Computed values

At the r2SCAN level, wurtzite boron nitride (-3% strain applied along the [11-20] axis) shows a volume per atom of 6 Å3/atom. When unstrained BN (F-43m) is measured, the volume is 5.91 Å³/atom (diffraction).
According to r2SCAN, CaIn2Ge2 (P-3m1) has a bulk resistivity × MFP, c direction of 168.5 10⁻¹⁶ Ω m².
At the PET-OMat-S+D3(BJ) (machine-learned potential) level, Zn6SeSTe4 (No. 23) (-2.4% (010) biaxial strain) shows a strain energy of 9.333 meV per atom and an avg. in-plane stress (+ = tension) of -2.797 GPa.
At the PET-MAD-S 1.6 (machine-learned potential) level, Cu$_2$TlAlS$_3$Se (P1, No. 1) (remark: without LO-TO splitting) shows a highest phonon wavenumber at q = 0 (without LO–TO splitting) of 410 1/cm.